DFT results

* monoclinic CePd2Al8 (C2/m): PET-OMat-S (machine-learned potential) B0 92 GPa
* cubic Be6Mn8Si6O24SeS (P23): PET-OMat-S (machine-learned potential) (remark: not the ground state) B0 111 GPa
* orthorhombic Cd4ZnSe2Te3 (Imm2): MACE-MPA-0 (machine-learned potential) B0 39 GPa
* trigonal GeSeTe (P3m1): DFT-LDA B0 49 GPa
* Mg2GeO4 (Pbam): DFT (PBEsol) B0 165 GPa [lab value: Mg2GeO4 (Pnma): bulk modulus 124.6 GPa (powder, synchrotron XRD in a diamond-anvil cell)]
* Ba3SrSe3Te (Pmmm): DFT (PBEsol) B0 39 GPa
* Y2IrSi2 (C2/m): DFT (PBEsol) B0 120 GPa
* tetragonal Fe4Pt5 (I4/mmm): MACE-MPA-0 (machine-learned potential) B0 209 GPa
* rhombohedral Mg4Pt3 (R-3m): PET-OMAD-S (machine-learned potential) B0 97 GPa
* Ge5C3 (I-42m): DFT (PBEsol) B0 141 GPa
* Ti4Cr3N7 (I4mm): SevenNet-l3i5 (machine-learned potential) (remark: not the ground state) B0 261 GPa
* monoclinic PdAu6In2 (C2/m): DFT (PBEsol) B0 150 GPa
* Pd3PtZn2 (P4/mmm): PET-OMat-S (machine-learned potential) B0 160 GPa
* V2In (I4/mmm): DFT (PBEsol) B0 147 GPa
* monoclinic Sr4Al2Ge2AsP (Pm): r2SCAN meta-GGA B0 38 GPa
* tetragonal CaZn4Si3 (P4/mmm): PET-OMAD-S (machine-learned potential) B0 77 GPa
* orthorhombic Sr2Au3Al (Pmm2): r2SCAN meta-GGA B0 55 GPa
* TaNb3Mo (P-1): MACE-MPA-0 (machine-learned potential) B0 201 GPa
* tetragonal Nb2Co2GaAs (I-42d): MACE-MPA-0 (machine-learned potential) B0 174 GPa
* tetragonal SrMg4 (I4/m): DFT (PBEsol) B0 27 GPa
* Ba2TaO4 (I4/mmm): DFT (PBEsol) B0 129 GPa
* tetragonal BaPd2Au4 (I4/mmm): DFT (PBEsol) B0 120 GPa
* orthorhombic TiTaMo4 (Cmmm): PET-OMat-S (machine-learned potential) B0 215 GPa
* EuAgCuGe2 (F222): DFT (PBEsol) B0 87 GPa
* trigonal Co6Pd (P-3m1): MACE-MPA-0 (machine-learned potential) B0 192 GPa
* tetragonal TiRu3RhAl3 (P4mm): DFT (PBEsol) B0 220 GPa
* monoclinic Cu5Sb (C2/m): SevenNet-0 (machine-learned potential) B0 124 GPa
* monoclinic FeTa2O6 (C2/m): MACE-MPA-0 (machine-learned potential) B0 104 GPa
* hexagonal W2MoCrN4 (P-6m2): DFT (PBEsol) B0 392 GPa
* Zr4Ta2SiC4 (C2/m): MACE-MPA-0 (machine-learned potential) B0 187 GPa
* tetragonal BaFeRhAs2 (I-4m2): DFT (PBEsol) B0 86 GPa
* hexagonal Ca6Cu6AsP3Sb2 (P-6): PET-OMAD-S (machine-learned potential) B0 74 GPa